DFT results

- pyrophanite (MnTiO3) (R-3): PBEsol calculated smallest direct gap 1.251 eV
- Sn7S2SeTe4 (R3m): rev-vdW-DF2 calculated smallest direct gap 0.286 eV
- ordered Mg0.25Cd0.75S0.75Se0.25 (P3m1): HSE06 calculated smallest direct gap 2.042 eV
- Ga2Te5 (digallium pentatelluride) (I4/m): PBEsol calculated smallest direct gap 0.727 eV [experimental value: Ga2Te5 (I4/m): smallest direct gap 1.36 eV (film, optical absorption corrected for scattering)]
- K3InNb2O8 (potassium indium niobium oxide) (P-3m1): HSE06 calculated smallest direct gap 5.921 eV
- antifluorite dilithium oxide, uniaxial strain ∥ [001]: +1%: WC calculated smallest direct gap 4.933 eV
- BaIn2O4 (barium indium oxide) (Fd-3m), under 1.5 GPa pressure: HSE06 calculated smallest direct gap 3.307 eV [experimental value: BaIn2O4 (monoclinic, P21/c) at ambient pressure: band gap 2.8 eV (powder, diffuse reflectance)]
- ordered Ba0.5Sr1.5MgAs2 (Cm), cell parameters taken from BaSr3Mg2P4: HSE06 calculated smallest direct gap 1.863 eV
- Sb6S3Se2Te4 (Cm), under 1.5 GPa pressure: HSE06+D3(BJ) calculated smallest direct gap 0.430 eV
- Zr2HfSSe5 (P3m1): HSE06+D3(BJ) calculated smallest direct gap 1.825 eV, hole mass (harmonic mean over directions) 0.281 m_e
- ordered CaSe0.8Te0.2 (I4/m), -2% equibiaxial strain in (001): HSE06 calculated smallest direct gap 3.288 eV
- Ba3La4Se9 (R3): LC-ωPBE calculated smallest direct gap 7.685 eV